Computed values

- orthorhombic TaMo3 in Cmmm: PBE electronic DOS in a window of about ±0.2 eV centered on the Fermi energy 0.473 states/eV per atom, avg. Fermi velocity vF 6.980 10⁵ m/s
- NaCuO4 in Amm2: PBEsol electronic DOS in a window of about ±0.2 eV centered on the Fermi energy 0.607 states/eV per atom
- L12 Ni3Al, +1.6% strain applied along the [001] axis: PBE electronic DOS in a window of about ±0.2 eV centered on the Fermi energy 0.886 states/eV per atom, avg. Fermi velocity vF 2.394 10⁵ m/s, spin polarization near EF -38.59 %, maximum site-projected spin moment 0.245 Bohr magnetons; vs lab value: unstrained Ni3Al (cubic Cu3Au type (L1_2), Pm-3m): ordered moment 0.075 μB (for Ni, magnetisation)
- hexagonal BaAs2 in P6/mmm, same cell size and shape as BaSi2: TPSS electronic DOS in a window of about ±0.2 eV centered on the Fermi energy 0.325 states/eV per atom
- hexagonal LaInGa in P-6m2: PBEsol electronic DOS in a window of about ±0.2 eV centered on the Fermi energy 0.553 states/eV per atom, avg. Fermi velocity vF 4.969 10⁵ m/s
- CsCl-type RuAl, P = 6 GPa: SCAN electronic DOS in a window of about ±0.2 eV centered on the Fermi energy 0.731 states/eV per atom, avg. Fermi velocity vF 5.992 10⁵ m/s
- hexagonal ZrN in P63/mmc, -0.5% (0001) biaxial strain: PBE electronic DOS in a window of about ±0.2 eV centered on the Fermi energy 0.279 states/eV per atom, strain energy 1.204 meV per atom, mean in-plane stress σ∥ (positive = tensile) -2.857 GPa
- rhombohedral ZrWTi2C4 in R-3m, +1.5% (0001) biaxial strain: PBEsol electronic DOS in a window of about ±0.2 eV centered on the Fermi energy 0.305 states/eV per atom, strain energy 8.223 meV per atom, mean in-plane stress σ∥ (positive = tensile) 8.180 GPa
- B1 ScS, +0.75% (110) biaxial strain: r2SCAN electronic DOS in a window of about ±0.2 eV centered on the Fermi energy 0.523 states/eV per atom, avg. Fermi velocity vF 7.358 10⁵ m/s, strain energy 1.016 meV per atom, mean in-plane stress σ∥ (positive = tensile) 1.427 GPa
- L12 PtNi3 in Pm-3m: PBEsol electronic DOS in a window of about ±0.2 eV centered on the Fermi energy 1.628 states/eV per atom, spin polarization near EF -64.36 %, isotropic shear modulus μ (Hill approximation) 102.4 GPa, Young's modulus (Voigt–Reuss–Hill average) 268.4 GPa, C11 319.9 GPa, C12 194.3 GPa
- cubic Ca2HgSb in Fm-3m, +3% biaxial (111) strain at constant perpendicular cell length: PBEsol electronic DOS in a window of about ±0.2 eV centered on the Fermi energy 0.775 states/eV per atom, avg. Fermi velocity vF 5.578 10⁵ m/s, mean in-plane stress σ∥ (positive = tensile) 2.408 GPa
- tetragonal Ca2MgPbGe2 in P-4m2, -2.4% (110) biaxial strain: r2SCAN (remark: doubtful) electronic DOS in a window of about ±0.2 eV centered on the Fermi energy 0.175 states/eV per atom
- La3Tl in Pm-3m, -2.4% biaxial strain in the (001) plane: MS2 electronic DOS in a window of about ±0.2 eV centered on the Fermi energy 1.300 states/eV per atom, avg. Fermi velocity vF 2.803 10⁵ m/s
- cubic PdFe in Pm-3m: PBEsol (remark: not the ground state) electronic DOS in a window of about ±0.2 eV centered on the Fermi energy 1.466 states/eV per atom, avg. Fermi velocity vF 2.766 10⁵ m/s, spin polarization near EF -83.61 %, C11 124.9 GPa, C12 212.4 GPa, C44 85.02 GPa
- tetragonal FeSi2 in P4/mmm, +0.75% strain applied along the [100] axis: PBE electronic DOS in a window of about ±0.2 eV centered on the Fermi energy 0.388 states/eV per atom, avg. Fermi velocity vF 2.285 10⁵ m/s, strain energy 0.623 meV per atom, uniaxial tensile stress (negative in compression) 2.177 GPa
- Zn2GaSi in Fm-3m: PBEsol (remark: doubtful: the k-mesh, or the interpolation on it, may be too coarse) electronic DOS in a window of about ±0.2 eV centered on the Fermi energy 0.413 states/eV per atom, avg. Fermi velocity vF 10.95 10⁵ m/s